Calculated properties

When MgAs₂O₆ (space group P3̄1m) (uniaxially strained by -2.4% along [112̄0], zero transverse strain) is calculated with DD-r2SCANH, the calculated band-gap energy is 7.48 eV.
We ran SG4 on Li₂HfCl₆ (space group R3̄) and found that its calculated band-gap energy is 4.19 eV.
When Ta₂O₅ (space group Cmmm) (under +3.6% shear between [100] and [010]) is calculated with HSE06 hybrid DFT, the calculated band-gap energy is 3.68 eV. As measured, unstrained Ta2O5 (Amm2) has a band gap of 4.0 eV (powder, diffuse reflectance).
When Cs₂GeP₂ (space group Ibam) ((100) plane strained biaxially by -1.2%) is calculated with r2SCAN meta-GGA, the calculated band-gap energy is 1.43 eV.
When B1 LaS is calculated with rev-vdW-DF2, the calculated band-gap energy is 0.00 eV. Experiment gives it a band gap of 0 eV (a metal, no gap).
When VRh (space group Cmmm) ((100) plane strained biaxially by +4.5%) is calculated with HISS, the calculated band-gap energy is 0.00 eV.
When B1 SrS is calculated with AM05, the calculated band-gap energy is 2.46 eV. When it is measured, the band gap is 4.1 eV (298 K).
When InGaSe₂Te (space group Cm) is calculated with optPBE-vdW, the calculated band-gap energy is 0.00 eV.